Simulation summary

Formula & Symmetry & Case & Method & Atomic volume [Å³/atom] & measured \\
\hline
Mg$_{2}$CdO$_{3}$ (magnesium cadmium oxide) & Immm & - & DFT (PBEsol) & 11 & - \\
KSrSb & P63/mmc & - & PET-OMAD-S (machine-learned potential) & 34 & - \\
full-Heusler TaRu$_{2}$Al & - & - & WC & 15 & - \\
P$_{2}$Te$_{2}$SeS & P-1 & - & r2SCAN meta-GGA & 29 & - \\
InSiCN & P3m1 & - & r2SCAN meta-GGA & 13 & - \\
Zr$_{2}$SnS$_{2}$Se$_{4}$ & P3m1 & uniaxially strained by +1.2% along [11-20] & HSE06+D3(BJ) & 23 & - \\
V-Ni-Pt-Pd compound V$_{2}$Ni$_{2}$PtPd & Pmm2 & - & CHGNet 0.3.0 (machine-learned potential) & 13 & - \\
K3CuC4N4 & R3c & - & DFT (PBEsol) & 19 & - \\
2H-CuAlO2 & P63/mmc & - & WC & 10 & volume 9.99 Å³/atom (diffraction) \\
BaMgZn$_{2}$Ge$_{2}$ (barium magnesium zinc germanide) & C2/m & - & DFT (PBEsol) & 21 & - \\
W$_{3}$Zn$_{2}$CdGe$_{6}$ (tungsten zinc cadmium germanide) & Fmmm & - & HSE06 hybrid DFT & 16 & - \\
CsK$_{2}$I$_{3}$ (cesium potassium iodide) & P-3m1 & - & N12 & 49 & - \\
PtNiGeSi & Pmm2 & under 2.5 GPa & r2SCAN meta-GGA & 14 & - \\
antiperovskite Ca3AuN & - & -2.4% uniaxial strain along [001] & r2SCAN+SOC & 22 & unstrained Ca3AuN (Pm-3m): volume 22.42 Å³/atom (diffraction) \\
Nb3Mo2Ru & P4/mmm & - & DFT (PBEsol) & 16 & - \\
CaAgZnSi$_{2}$ (calcium silver zinc silicide) & I-4m2 & - & DFT-LDA & 17 & - \\
Al-Co-Ni compound AlCo$_{2}$Ni & P4/mmm & - & r2SCAN meta-GGA & 11 & - \\
PbFeO3 & Pm-3m & - & HSE06 hybrid DFT & 12 & - \\
CsBrF$_{6}$ & R-3m & - & r2SCAN meta-GGA & 18 & CsBrF6 (R-3): volume 17.48 Å³/atom (diffraction) \\
rock-salt TlBr & Fm-3m & - & r2SCAN meta-GGA & 37 & TlBr (Pm-3m): volume 31.52 Å³/atom (diffraction) \\
BeAg2SnTe4 & I-4, #82 & - & r2SCAN meta-GGA & 30 & - \\
Mg-Zn-Sn compound MgZnSn & P6$_{3}$mc & - & PET-MAD-S 1.6 (machine-learned potential) & 21 & - \\
YCo2NiB & P4/mmm & - & r2SCAN meta-GGA & 12 & - \\
OsSi$_{2}$ (osmium silicide) & Fm-3m & - & DFT (PBEsol) & 15 & - \\
Mg$_{2}$SSe & R-3m & under 5 GPa & PET-OMAD-S (machine-learned potential) & 18 & - \\
Ga$_{2}$Al$_{5}$As$_{2}$Sb$_{5}$ & R3m & - & Hartree-Fock & 28 & - \\
V-Ta-Ir compound V$_{5}$TaIr$_{2}$ & P-4m2 & - & SevenNet-l3i5 (machine-learned potential) & 14 & - \\
Al-La-Pt-Au compound AlLaPtAu & R3m & - & PET-MAD-S 1.6 (machine-learned potential) & 22 & - \\
LuCdPO & R-3m & - & DFT (PBEsol) & 17 & - \\
InBN$_{2}$ & P-4m2 & -1.5% equibiaxial strain in (110) & r2SCAN+rVV10 & 10 & - \\
Ca-Zn-Al compound CaZnAl & P4/nmm & - & DFT (PBEsol) & 22 & - \\
Ga$_{4}$SiGe$_{3}$Te$_{4}$ & Cm & - & vdW-DF & 31 & - \\